Calculated properties

At the DD-PBE0 level, YLuLi2Se4 in P2/m (on the lattice of Li2LaYSe4) shows a theoretical direct gap E_g,dir of 2.845 eV. According to HSE06, InS (indium monosulfide) in Pnnm (+1% biaxial strain in the (100) plane) has a theoretical direct gap E_g,dir of 2.468 eV. Experiment gives unstrained InS (orthorhombic, Pnnm) a smallest direct gap of 2.58 eV (single crystal, 10 K, optical absorption). According to HSE06, NbAu3Se2Te2 in Cmm2 has a theoretical direct gap E_g,dir of 1.913 eV, a hole effective mass m_h* harmonically averaged over directions of 0.343 m_e, a G_VRH of 17.63 GPa, an isotropic Young's modulus in the Voigt–Reuss–Hill (VRH) scheme of 44.41 GPa, a Poisson's ratio (Hill) of 0.260 and a longitudinal wave velocity of the polycrystalline aggregate of 2.665 km s⁻¹. At the HSE06 level, CuLi4NCl2 in Immm shows a theoretical direct gap E_g,dir of 2.475 eV and a hole effective mass m_h* harmonically averaged over directions of 1.091 m_e. According to HSE06, SrO3 in Aea2 has a theoretical direct gap E_g,dir of 4.419 eV. At the PBEsol+SOC level, IrCuK2H6 in P-3m1 shows a theoretical direct gap E_g,dir of 1.720 eV. At the HSE06+D3 level, SiBr4 (silicon tetrabromide) in I-42m shows a theoretical direct gap E_g,dir of 5.749 eV. At the TASK level, ordered Hg0.5Zn0.5Te in P-4m2 (-3% biaxial strain in the (001) plane) shows a theoretical direct gap E_g,dir of 0.865 eV.